Computed values

DFT-PBEsol predicts that the Mn(Cd) defect in wurtzite cadmium telluride [P63mc] (12.5% Mn-doped, under +1.6% (0001) epitaxial strain) has an a-axis length of 4.642 Å, a length of lattice vector c of 7.375 Å, a doped-site bond distance d_avg, averaged over the 4 nearest neighbours of 2.721 Å and a volume change per atom of -1.105 %. DFT-PBE predicts that WRuO4 [Cmmm] has an a-axis length of 6.817 Å, a unit-cell edge length b of 6.909 Å, a length of lattice vector c of 2.830 Å, a mass density of 8.693 g/cm³, an avg. NN distance r_NN of 1.977 Å and a minimum distance between any two atoms of 1.939 Å. DFT-PBEsol gives TaNbP2 [Imm2] an a-axis length of 3.308 Å, a unit-cell edge length b of 3.323 Å, a length of lattice vector c of 11.30 Å, a mass density of 8.980 g/cm³, an avg. NN distance r_NN of 2.514 Å and a minimum distance between any two atoms of 2.513 Å. DFT-PBEsol gives the Sb(Pb) defect (4-fold site) in lead hafnate [Pbam] (1 out of 8) an a-axis length of 5.847 Å, a unit-cell edge length b of 11.68 Å, a length of lattice vector c of 8.159 Å, a doped-site bond distance d_avg, averaged over the 4 nearest neighbours of 2.448 Å and a volume change per atom of 0.070 %. DFT-PBEsol gives the P(Ge) defect (site 1 of 3) in GeSi3 [P1] (1 out of 6) an a-axis length of 3.872 Å, a unit-cell edge length b of 6.713 Å, a length of lattice vector c of 10.20 Å, a doped-site bond distance d_avg, averaged over the 4 nearest neighbours of 2.352 Å and a volume change per atom of -1.486 %. DFT-r2SCAN predicts that the As(Si) defect (site 2 of 2) in 6R-calcium disilicide [R-3m] (1 out of 16) has an a-axis length of 3.876 Å, a length of lattice vector c of 30.23 Å, a doped-site bond distance d_avg, averaged over the 3 nearest neighbours of 2.516 Å and a volume change per atom of -0.020 %. DFT-PBEsol predicts that Li2CrF6 [P42/mnm] has an a-axis length of 4.578 Å and a length of lattice vector c of 8.840 Å. DFT-r2SCAN gives the Ga(Si) defect in WTiSi2 [P-6m2] (12.5% Ga doping) an a-axis length of 2.953 Å, a length of lattice vector c of 7.904 Å, a doped-site bond distance d_avg, averaged over the 12 nearest neighbours of 2.824 Å and a volume change per atom of 0.618 %. DFT-PBEsol gives the Tl(Al) defect in Ga2AlBi3 [P3m1] (1 out of 4) an a-axis length of 4.514 Å, a length of lattice vector c of 11.05 Å, a doped-site bond distance d_avg, averaged over the 4 nearest neighbours of 2.915 Å and a volume change per atom of 1.992 %. DFT-PBE predicts that La2GaAlO6 [R-3] has an a-axis length of 5.505 Å and a length of lattice vector c of 13.33 Å. DFT-r2SCAN gives B substituting for C in TiNbC2 [R-3m] (12.5% B) an a-axis length of 3.134 Å, a length of lattice vector c of 15.31 Å, a doped-site bond distance d_avg, averaged over the 6 nearest neighbours of 2.232 Å and a volume change per atom of 1.174 %. r²SCAN+rVV10 gives carbon [Fmmm] an a-axis length of 2.458 Å, a unit-cell edge length b of 4.255 Å, a length of lattice vector c of 6.704 Å, a mass density of 2.276 g/cm³, an avg. NN distance r_NN of 1.418 Å and an average interlayer distance d of 3.352 Å. In experiments on it, a = 2.456, b = 4.254, c = 6.696 Å (diffraction, on the paper's own axes). In experiments on C (graphite, P63/mmc), the density is 2.3 g/cm³ (HOPG). DFT-PBEsol gives Co substituting for Pt in FePtNi6 [P4/mmm] (1 in 4) an a-axis length of 3.534 Å, a length of lattice vector c of 7.037 Å, a doped-site bond distance d_avg, averaged over the 12 nearest neighbours of 2.478 Å and a volume change per atom of -1.306 %. PBE+D3(BJ) gives zirconium tribromide [P63/mcm] an a-axis length of 6.707 Å and a length of lattice vector c of 6.169 Å. Experimentally, it has a = 6.728, c = 6.299 Å. DFT-PBEsol predicts that the Si(N) defect in zinc-blende indium nitride (1 out of 16) has an a-axis length of 5.051 Å, a doped-site bond distance d_avg, averaged over the 4 nearest neighbours of 2.468 Å and a volume change per atom of 3.738 %. DFT-PBEsol gives the In(Pb) defect in Ta6SnPb [Pm-3] (1 out of 4) an a-axis length of 5.281 Å, a doped-site bond distance d_avg, averaged over the 12 nearest neighbours of 2.932 Å and a volume change per atom of -0.286 %. PBE+D3(BJ) predicts that Cl substituting for S (site 5 of 6) in Sb4S3Se3 [Pm] (1 in 12) has an a-axis length of 11.14 Å, a unit-cell edge length b of 3.935 Å, a length of lattice vector c of 11.47 Å, a doped-site bond distance d_avg, averaged over the 3 nearest neighbours of 2.872 Å and a volume change per atom of 0.332 %. DFT-PBEsol gives CuAl2-type chromium diantimonide [I4/mcm] an a-axis length of 6.415 Å, a length of lattice vector c of 5.659 Å, a mass density of 8.430 g/cm³, an avg. NN distance r_NN of 2.795 Å and a minimum distance between any two atoms of 2.795 Å. When CrSb2 (loellingite, Pnnm) is measured, the density is 7.24 g/cm³. DFT-PBEsol gives Cl substituting for Te in BaSeTe [Cc] (25% Cl) an a-axis length of 9.923 Å, a unit-cell edge length b of 5.032 Å, a length of lattice vector c of 9.681 Å, an avg. dopant–NN distance of 2.784 Å and a volume change per atom of -3.753 %. DFT-PBE predicts that Nb4C3N [Fmm2] has an a-axis length of 5.738 Å, a unit-cell edge length b of 6.068 Å and a length of lattice vector c of 10.50 Å. DFT-PBEsol gives Ge3C [P63mc] an a-axis length of 3.594 Å and a length of lattice vector c of 12.22 Å. r²SCAN+D3(BJ) predicts that cinnabar (HgS) [P3221] (remark: doubtful) has an a-axis length of 4.184 Å. Measurements on it find a = 4.14, c = 9.49 Å (cinnabar). DFT-PBEsol predicts that Li2HOI [Pnma] has an a-axis length of 10.41 Å, a unit-cell edge length b of 5.556 Å, a length of lattice vector c of 6.475 Å, a mass density of 2.800 g/cm³, an avg. NN distance r_NN of 1.679 Å and a minimum distance between any two atoms of 0.983 Å. Measurements on Li2HOI (Pnma) find a = 10.339, b = 5.567, c = 6.643 Å (diffraction, on the paper's own axes). DFT-PBE predicts that the Au(Ru) defect in RuIrSi4 [P4/mmm] (1 out of 4) has an a-axis length of 4.051 Å, a length of lattice vector c of 5.757 Å, a doped-site bond distance d_avg, averaged over the 8 nearest neighbours of 2.596 Å and a volume change per atom of 2.164 %. DFT-PBEsol predicts that HfSiC2 [P3m1] has an a-axis length of 3.282 Å and a length of lattice vector c of 16.63 Å. PBE+D3(BJ) gives BiSbSe2Te [Cm] an a-axis length of 7.223 Å, a unit-cell edge length b of 4.168 Å, a length of lattice vector c of 9.914 Å, a mass density of 7.068 g/cm³, an avg. NN distance r_NN of 2.906 Å and an avg. distance from Se to its 3 NNs of 2.848 Å. DFT-PBEsol predicts that the Se(Cl) defect in Sr2H2ClBr [P4mm] (1 out of 4) has an a-axis length of 4.143 Å, a length of lattice vector c of 7.001 Å, a doped-site bond distance d_avg, averaged over the 14 nearest neighbours of 3.317 Å and a volume change per atom of 0.864 %. DFT-PBEsol gives the S(N) defect (site 1 of 2) in beta-NaFeO2-type magnesium silicon nitride (1 out of 16) an a-axis length of 5.404 Å, a unit-cell edge length b of 6.521 Å, a length of lattice vector c of 5.059 Å, a doped-site bond distance d_avg, averaged over the 2 nearest neighbours of 2.236 Å and a volume change per atom of 4.561 %. DFT-r2SCAN predicts that the Bi(Ge) defect (site 1 of 3) in Ge3SiO8 [P2] (1 out of 6) has an a-axis length of 4.394 Å, a unit-cell edge length b of 5.346 Å, a length of lattice vector c of 4.835 Å, a doped-site bond distance d_avg, averaged over the 6 nearest neighbours of 2.155 Å and a volume change per atom of 7.732 %. DFT-r2SCAN predicts that N substituting for H in AcH2 [Fm-3m] (1 in 32) has an a-axis length of 5.934 Å, a doped-site bond distance d_avg, averaged over the 4 nearest neighbours of 2.469 Å and a volume change per atom of 0.889 %. DFT-PBEsol gives the Si(N) defect (site 1 of 6) in InAlBN3 [Cm] (8.33% Si doping) an a-axis length of 13.34 Å, a unit-cell edge length b of 2.791 Å, a length of lattice vector c of 8.270 Å, a doped-site bond distance d_avg, averaged over the 4 nearest neighbours of 2.317 Å and a volume change per atom of 6.555 %. DFT-PBE gives the Zn(In) defect (site 3 of 3) in In3GaO6 [R3] (1 out of 12) an a-axis length of 5.435 Å, a length of lattice vector c of 14.43 Å, a doped-site bond distance d_avg, averaged over the 6 nearest neighbours of 2.179 Å and a volume change per atom of -0.853 %.